Computed values

AgAlTe2 (P21/c)
functional: DFT (r2SCAN)
theoretical E_gap: 1.47 eV
lab value: AgAlTe2 (I-42d): band gap = 2.3 eV

HgP2 (Cm), Sb substituting for P (site 2 of 2), 1 in 24
functional: DFT (LDA)
theoretical widest band gap in the vicinity of the Fermi level: 0.346 eV
theoretical highest occupied to lowest unoccupied eigenvalue gap: 0.346 eV

Ta8Au (I4/mmm), (110) surface, 20.4 Å film
functional: hybrid DFT (HSE06)
remark: doubtful: it includes the strain energy of another functional's geometry
surface energy γ: 3.12 J/m2

ZrAu2(1 0 0) (I4/mmm), d_slab = 5.3 Å
functional: HISS
remark: doubtful: it includes the strain energy of another functional's geometry
surface energy γ: 1.93 J/m2

NiAl3 (Pmmm), Cu incorporated on the Ni sublattice, 1 out of 8
functional: DFT-PBEsol
DOS within ~0.4 eV of EF: 0.398 states/eV per atom

ZrTiSe4 (P2/m), Bi substituting for Zr, 1 in 4
functional: DFT (LDA)
DOS within ~0.4 eV of EF: 0.270 states/eV per atom

NbNi2, thin film exposing the (001) face, roughly 11 angstroms thick, using the ordered phase's crystallographic axes, outermost niobium atoms replaced by vanadium
functional: DFT (r2SCAN)
work function φ: 4.85 eV

FeRhCo2(1 0 0) (I-4m2), d_slab = 7.2 Å
functional: PBEsol+DMFT
max. long-lived d moment (PM state): 2.745 μB
max. d-shell μ_inst: 2.912 μB